Calculated properties

With rVV10, we obtain for copper selenite (P-1, triclinic) (remark: not the ground state) a magnetic moment of 0.20 μB/atom. As measured, CuSeO3 (Pnma) has a saturation moment per atom of 0.16 μB (powder, SQUID magnetometry in 1 T).
With r²SCAN, we obtain for ordered K0.5Rb0.5CaAs0.5Sb0.5 (P4mm, tetragonal) a density of 2.987 g/cm³, a mean distance to the nearest neighbour of 3.187 Å, a lattice constant a of 5.252 Å, a lattice constant c of 8.092 Å and a mean distance from the K site to its 14 nearest neighbours of 4.049 Å.
With PBEsol, we obtain for ordered Sb2Se0.5Te2.5 (C2/m, monoclinic) a density of states within about 0.2 eV of the Fermi level of 0.294 states/eV per atom.
With HSE06+D3(BJ), we obtain for Hf2PtS5Se (P3m1, trigonal) (uniaxial [1-100] strain of +2%, laterally clamped) a theoretical band gap of 1.03 eV.
Calculations on MoMnFeAl (P4mm, tetragonal) ((100) biaxial strain, ε = +2.4%) with LDA yield a theoretical band gap of 0.00 eV.
With r2SCAN-L, we obtain for Mg2HgN2 (I4/mmm, tetragonal) a volume of 12.9 Å³/atom.
With LDA, we obtain for HfZr3O (Pm-3m, cubic) a lowest optical phonon at the zone centre (negative if imaginary) of 141.7 cm⁻¹.
With PET-OMat-S (machine-learned potential), we obtain for CaNi2Si (Pmmn) a shear modulus (Hill average) of 29.93 GPa, a Young's modulus (Hill average) of 78.82 GPa, a Poisson's ratio (Hill average) of 0.317, a longitudinal speed of sound in a polycrystal of 4.951 km/s, a transverse speed of sound in a polycrystal of 2.565 km/s and an elastic Debye temperature of 332.9 K.